{"formula": "tellurium(IV) fluoride (TeF4)", "sg": "#19", "xc": "r²SCAN+rVV10", "formation enthalpy [eV per atom]": -2.27, "observed": "formation enthalpy = -1032.2 kJ/mol (298 K)"}
{"formula": "Ba7SrTi8O24", "sg": "I4mm", "xc": "r2SCAN", "formation enthalpy [eV per atom]": -3.41}
{"formula": "Fe1 O4 Ru1", "sg": "#14", "xc": "r²SCAN+U", "formation enthalpy [eV per atom]": -1.39}
{"formula": "Ce1 Cr1 S3", "sg": "#62", "xc": "r2SCAN", "formation enthalpy [eV per atom]": -1.75}
{"formula": "Gd4 Ge1 O8", "sg": "#62", "xc": "r2SCAN", "formation enthalpy [eV per atom]": -3.35}
{"formula": "Ag2Zn2TeO6", "sg": "C2/m", "xc": "r2SCAN", "formation enthalpy [eV per atom]": -1.05}
{"formula": "manganese(II) tellurite (MnTeO3)", "sg": "#62", "xc": "r²SCAN+U", "formation enthalpy [eV per atom]": -1.55}
{"formula": "Ag3 Cl8 Re1", "sg": "#21", "xc": "r²SCAN+rVV10", "formation enthalpy [eV per atom]": -0.75}
{"formula": "Mg2 Ni3 P1", "sg": "#166", "xc": "r2SCAN", "formation enthalpy [eV per atom]": -0.48}
{"formula": "vanadium(IV) oxide (VO2)", "sg": "#2", "xc": "r²SCAN+U", "formation enthalpy [eV per atom]": -2.41, "observed": "VO2 (P21/c): formation enthalpy = -2.486 eV/atom (298 K)"}
{"formula": "Bi2 Cl8 Hg3 S2", "sg": "#12", "xc": "r²SCAN+rVV10", "formation enthalpy [eV per atom]": -0.94}
{"formula": "AlB2-type magnesium diboride", "sg": "#191", "xc": "r2SCAN", "formation enthalpy [eV per atom]": -0.18, "observed": "formation enthalpy = -51.5 kJ/mol (calorimetry)"}